Na2ZrO3 [C2/m], no spin / r²SCAN / volume: 12.4 Å³ per atom
Ce3Al4Si6 [P-3m1] / r²SCAN / volume: 21.0 Å³ per atom
CsRh2P2 [I4/mmm] / r²SCAN / volume: 22.3 Å³ per atom
Ti3Ni5 [P4/mmm] / r²SCAN / volume: 12.4 Å³ per atom
Nb2Mo [I4/mmm], non-spin-polarized / r²SCAN / volume: 17.1 Å³ per atom
Ba6Sb3O2 [I4/mmm] / r²SCAN / volume: 36.0 Å³ per atom
NdCoGe3 [I4mm] / r²SCAN / volume: 18.1 Å³ per atom
AgC6F5 [P-1] / r2SCAN+rVV10 / volume: 13.4 Å³ per atom; vs measured: AgC6F5 (Cmcm): volume 13.15 Å³/atom (173 K, diffraction)
Li4Zr3S8 [P4132] / r²SCAN / volume: 19.3 Å³ per atom
Sc6F [P-31m] / r²SCAN / volume: 21.5 Å³ per atom
ZnBe3Te4 [P-43m] / r²SCAN / volume: 24.1 Å³ per atom
Ba15Cu32SnO32 [I-4m2] / HSE06 / volume: 16.6 Å³ per atom
GaGeSe [R-3m] / r2SCAN+rVV10 / volume: 24.1 Å³ per atom
Li2Sr3Bi4O12 [P1], no spin / r²SCAN / volume: 14.5 Å³ per atom
ordered FeGa0.25Al0.75 [I4/mmm] / r²SCAN / volume: 12.8 Å³ per atom
Mg5Nb5O17 [Pnnm] / r²SCAN / volume: 12.2 Å³ per atom
SrZrGeO5 [C2/c] / r²SCAN / volume: 14.1 Å³ per atom
Hf3GeO8 [I-42m] / HSE06 / volume: 10.8 Å³ per atom
Ba8Sr23TiO32 [Pmmm] / PBE0 / volume: 18.0 Å³ per atom
Sc2Fe2C3 [C2/m] / r²SCAN / volume: 11.4 Å³ per atom
Ag3AsSe4 [Pmn2_1] / r2SCAN+rVV10 / volume: 24.6 Å³ per atom
alpha-ZnP2 / r²SCAN / volume: 19.7 Å³ per atom; vs measured: volume 19.82 Å³/atom (diffraction)
BaSr3Ti4O12 [I4mm] / HSE06 / volume: 12.1 Å³ per atom
LaNiAs2 [I-4m2] / r²SCAN / volume: 20.5 Å³ per atom
Sr4Nb4O11N [P4/m], non-spin-polarized / r²SCAN / volume: 13.1 Å³ per atom
Sr4CoO6 [R-3c] / r2SCAN+rVV10 / volume: 13.9 Å³ per atom
Si2Te [Cmcm] / r2SCAN+rVV10 / volume: 25.9 Å³ per atom
Y2MoO6 [C2/c] / r2SCAN+U / volume: 12.7 Å³ per atom; vs measured: volume 12.70 Å³/atom (diffraction)
Na2TlGdCl6 [P2_1] / r²SCAN / volume: 27.4 Å³ per atom
TaOsB [Pmma] / r2SCAN+rVV10 / volume: 12.2 Å³ per atom
Hg7Cd8ReTe8S8 [P1] / r2SCAN+rVV10 / volume: 29.0 Å³ per atom
Ca2MgIn8 [P4/mmm] / r²SCAN / volume: 26.1 Å³ per atom